| formula | symmetry | system | theory | remark | result | experiment |
|---|---|---|---|---|---|---|
| As2S2Se | Immm | - | LDA | - | volume per atom 21.3 A^3/atom | - |
| W2Pt5Ge3Si5 | R3m | - | PBEsol | - | DOS near EF (about ±0.4 eV) 0.568 states/eV per atom | - |
| chalcopyrite AgInS₂ | I4̄2d | under biaxial strain of +2.25% in the (001) plane, other dimensions fixed | HSE06 | - | calculated E_gap 1.51 eV | unstrained AgInS2 (chalcopyrite, I-42d): band gap = 1.9 eV (direct, at unspecified low temperature, electroreflectance) |
| rhombohedral Ag₂TiCl₆ | R3̄ | in the Ag₂ZrCl₆ lattice | rev-vdW-DF2 | - | Voigt–Reuss–Hill shear modulus 5.17 GPa; modulus of elasticity (Hill average) 13.85 GPa; second-order elastic constant C11 20.04 GPa; second-order elastic constant C12 12.36 GPa; second-order elastic constant C13 8.65 GPa | - |
| Ag3PSe4 | Pmn21 | +3% biaxial strain in the (001) plane | PET-OMat-S+D3(BJ) (machine-learned potential) | - | strain energy 10.14 meV atom⁻¹; direction-averaged in-plane stress σip (positive for tension) 2.230 GPa | - |
| Ir3NiCu2 | P4mm | - | r2SCAN-L | - | DOS near EF (about ±0.2 eV) 0.968 states/eV per atom | - |
| tetragonal UFeAs₂ | P4/nmm | uniaxial [100] strain of +2% | PET-OMat-S (machine-learned potential) | - | strain energy 2.994 meV atom⁻¹; uniaxial stress σ (positive in tension) 2.682 GPa | - |
| cubic Co₂AgS₄ | Fd3̄m | - | SevenNet-0 (machine-learned potential) | - | K0 97 GPa | - |
| monoclinic Sc₄AsS₄ | C2/m | uniaxial [100] strain of +1.5% | PBEsol | - | DOS near EF (about ±0.2 eV) 0.254 states/eV per atom; strain energy 1.376 meV atom⁻¹; uniaxial stress σ (positive in tension) 1.465 GPa | - |
| α-CF4 | C2/c | - | rVV10 | doubtful: two programs disagree under rVV10 | volume per atom 12.6 A^3/atom | volume = 13.28 Å³/atom (diffraction) |
| monoclinic CsNa₂TaSe₃O | Cm | - | LDA | - | hole conductivity effective mass (directional harmonic mean) 1.104 m0 | - |
| trigonal NbSn₄S₆Se₄ | P3m1 | - | r2SCAN+D3(BJ) | - | DOS near EF (about ±0.4 eV) 0.169 states/eV per atom | - |
| monoclinic Ga₂Sc₃N₅ | C2/m | - | PBEsol | - | hole conductivity effective mass (directional harmonic mean) 0.465 m0 | - |
| Ga2TeS | P-3m1 | P-3m1 order with 0% unlike pairs | B3PW91 | - | calculated E_gap 1.88 eV | - |
| orthorhombic In₂GaAlN₄ | Amm2 | uniaxial [100] strain of -1% | PBEsol | - | median optical transition energy 5.792 eV; strain energy 0.907 meV atom⁻¹; uniaxial stress σ (positive in tension) -2.149 GPa | - |
| tetragonal ZrMnGe | I4/mmm | +2.25% uniaxial deformation along [001], cell otherwise fixed | SCAN | doubtful | strain energy 6.362 meV atom⁻¹; uniaxial stress σ (positive in tension) 5.200 GPa | - |
| tetragonal Co₄Zn | I4/m | ferromagnetic alignment | PBEsol+SOC | - | net magnetic moment μ 1.18 μB/atom | - |
| RuCu3Ga5 | I-4m2 | - | optB88-vdW | doubtful: it includes the strain energy of another functional's geometry | E_f 0.11 eV/atom | - |
| Sc6TaO12 | R-3 | - | PBEsol | - | volume per atom 11.3 A^3/atom | - |
| Sc6WO12 | R-3 | at 3 GPa | PET-OMat-S+D3(BJ) (machine-learned potential) | - | volume per atom 11.3 A^3/atom | Sc6WO12 (R-3) at ambient pressure: volume = 11.64 Å³/atom (diffraction) |
| cubic Ta₇Co | Im3̄m | - | HISS | - | volume per atom 17.0 A^3/atom | - |
| cubic Cs₂SiF₆ | Fm3̄m | - | PBEsol | - | volume per atom 19.1 A^3/atom | volume = 19.52 Å³/atom (diffraction) |
| orthorhombic MoFeGa | Imm2 | ferromagnetic alignment | mBEEF | - | DOS near EF (about ±0.4 eV) 0.580 states/eV per atom; spin polarisation near the Fermi level 2.07 %; largest single-site spin moment (m_max) 1.740 Bohr magnetons | - |
| BeMg3S2Se2 | R3m | -2.25% biaxial strain in the (10-10) plane | TASK | - | conduction-band effective mass 0.45 m0 | - |
| triclinic InSeCl₇ | P1 | at 1 GPa | r2SCAN0 | - | calculated lowest direct bandgap 5.181 eV | - |
| Sr2Bi2S7 | Imma | - | r²SCAN | - | E_f -0.84 eV/atom | - |
| rhombohedral CaFe₂BiO₆ | R3 | FM | PBEsol | - | DOS near EF (about ±0.2 eV) 0.441 states/eV per atom; spin polarisation near the Fermi level -53.96 %; largest single-site spin moment (m_max) 2.763 Bohr magnetons | - |
| tetragonal YSi₂ | - | under biaxial strain of +1% in the (110) plane, other dimensions fixed | vdW-DF3-opt2 | - | DOS near EF (about ±0.2 eV) 0.374 states/eV per atom; strain energy 2.377 meV atom⁻¹; direction-averaged in-plane stress σip (positive for tension) 2.037 GPa | - |
| trigonal Ga₅Al₃Se₅S₃ | P3m1 | uniaxial [11̄00] strain of -0.75% | r2SCAN+D3(BJ) | - | calculated E_gap 1.34 eV | - |
| orthorhombic TaTiCo₂ | Pmmm | Pmmm ordered phase | r²SCAN | - | DOS near EF (about ±0.4 eV) 0.585 states/eV per atom; spin polarisation near the Fermi level 62.71 %; largest single-site spin moment (m_max) 1.633 Bohr magnetons | - |
| ScZrP2 | R-3m | - | N12 | - | volume per atom 17.3 A^3/atom | - |
| trigonal Cs₂LiCrBr₆ | P3̄m1 | uud state | LDA+U | - | net magnetic moment μ 0.10 μB/atom | - |